First-principles data

When Ti2Ta2CN3 in P3m1, no. 156 is calculated with PBEsol, the D(E) averaged from about 0.2 eV below to about 0.2 eV above EF is 0.636 states/eV per atom, the degree of spin polarisation around EF is 11.77 %, the G_VRH is 166.1 GPa, the polycrystalline Young's modulus (Hill) is 419.7 GPa, the elastic stiffness c11 is 560.4 GPa and the elastic stiffness c12 is 176.6 GPa.
When BeTe in R-3m is calculated with TASK, the calculated E_gap is 2.91 eV. When BeTe (F-43m) is measured, the band gap is 2.8 eV (indirect).
We ran SevenNet-l3i5 (machine-learned potential) on W2TaTi in Pmmm, no. 47 and found that its lowest q = 0 optical phonon frequency ν_opt (minus sign if imaginary) is 99.22 cm^-1.
When RbScC2O6 in R-3 is calculated with r2SCAN, the atomic volume is 13.6 A^3/atom.
When In4C2SSe in I-4, no. 82 is calculated with PET-OMAD-S (machine-learned potential), the lowest q = 0 optical phonon frequency ν_opt (minus sign if imaginary) is 63.15 cm^-1.
We ran PET-OMat-S (machine-learned potential) on Mn2HgCdTe4 in P3m1, no. 156 (remark: not the ground state; without LO-TO splitting) and found that its ω_max(Γ) is 177 cm^-1.
When PtO (platinum(II) oxide) in P4_2/mmc, no. 131 is calculated with r2SCAN, the calculated density is 13.52 g/cc, the mean nearest-neighbour distance is 2.050 angstrom, the a is 3.128 angstrom, the unit cell dimension c is 5.302 angstrom and the average distance from the O site to its 4 nearest neighbors is 2.050 angstrom. As measured, it has a density of 14.1 g/cm³ (tetragonal, 298 K) and a = 3.04, c = 5.34 Å (tetragonal).
We ran PET-OMat-S (machine-learned potential) on Ta2MoWC3 in R3m and found that its G_VRH is 83.72 GPa, its polycrystalline Young's modulus (Hill) is 228.5 GPa, its elastic stiffness c11 is 455.8 GPa, its elastic stiffness c12 is 163.7 GPa, its elastic stiffness c13 is 216.7 GPa and its elastic stiffness c33 is 427.3 GPa.
When TaRuCo in P63/mmc is calculated with PBEsol, the lowest q = 0 optical phonon frequency ν_opt (minus sign if imaginary) is 90.03 cm^-1.
When beta-Sn in I41/amd (-0.5% uniaxial strain along [001]) is calculated with r2SCAN, the a is 5.875 angstrom, the unit cell dimension c is 3.189 angstrom, the calculated density is 7.164 g/cc, the mean nearest-neighbour distance is 3.044 angstrom, the shortest Sn–neighbor distance in the first coordination shell is 3.044 angstrom and the largest Sn–ligand distance in the first coordination shell is 3.189 angstrom. As measured, unstrained Sn (white tin, I41/amd) has a density of 7.3 g/cm³ (293 K). As measured, unstrained Sn (β-Sn, I41/amd) has a = 5.83, c = 3.182 Å (polycrystal, matrix phase in melt-spun Sn-3.5Ag alloy, X-ray diffraction).
We ran MS2 on Zn7P in Fm-3m (on the lattice of Cu7P) and found that its calculated E_gap is 0.00 eV.
We ran MACE-MPA-0+D3(BJ) (machine-learned potential) on ordered Hg0.25Zn0.75Te in R3m, no. 160 and found that its atomic volume is 30.2 A^3/atom.
We ran LDA on CdMgSeTe in I2_12_12_1, no. 24 and found that its calculated Eg (direct) is 1.180 eV.
We ran r2SCAN on Bi2CrInO6 in R3 and found that its formation energy is -1.67 eV/atom.
We ran PET-MAD-S 1.6 (machine-learned potential) on Cu3Au-type CdPt3 ((001) in-plane biaxial strain of -0.8%) and found that its energy difference ΔE with respect to the unstrained lattice is 1.098 meV per atom and its mean in-plane stress σ∥ (positive = tensile) is -1.405 GPa.
We ran PBEsol on Ni4CoFeTa2 in Cmmm, no. 65 and found that its bulk modulus B0 is 240 GPa.
When Al6ZnAg3 in P-3m1, no. 164 is calculated with r2SCAN, the a is 2.928 angstrom, the unit cell dimension c is 21.85 angstrom, the calculated density is 5.640 g/cc and the mean nearest-neighbour distance is 2.750 angstrom.
We ran r²SCANh on GeTe (germanium telluride) in Pmn2_1, no. 31 and found that its calculated Eg (direct) is 1.155 eV.
We ran TM on RhMo in Cmmm, no. 65 and found that its D(E) averaged from about 0.4 eV below to about 0.4 eV above EF is 0.631 states/eV per atom.
When ZnCuAuTa in F-43m, no. 216 is calculated with HSE06, the D(E) averaged from about 0.2 eV below to about 0.2 eV above EF is 0.373 states/eV per atom, the average Fermi velocity is 5.576 10⁵ m/s, the G_VRH is 33.36 GPa, the polycrystalline Young's modulus (Hill) is 93.93 GPa, the elastic stiffness c11 is 181.7 GPa and the elastic stiffness c12 is 163.8 GPa.
We ran SevenNet-0 (machine-learned potential) on PtLaAs in I4_1md, no. 109 ((110) in-plane biaxial strain of +3%) (remark: without LO-TO splitting) and found that its ω_max(Γ) is 166 cm^-1.
We ran HSE06 on Sn7Ge6Pb2Si in Pm, no. 6 and found that its atomic volume is 29.9 A^3/atom.
When ZnCd2SeTe2 in Cm, no. 8 is calculated with HSE06, the calculated Eg (direct) is 1.575 eV.
We ran r2SCAN on MgBaSbF in P4/nmm, no. 129 and found that its calculated density is 4.820 g/cc, its mean nearest-neighbour distance is 2.777 angstrom, its a is 4.604 angstrom, its unit cell dimension c is 9.831 angstrom and its average distance from the Sb site to its 4 nearest neighbors is 2.878 angstrom. As measured, it has a = 4.573, c = 9.818 Å (LaOAgS-type (1111) tetragonal, 293 K, powder XRD).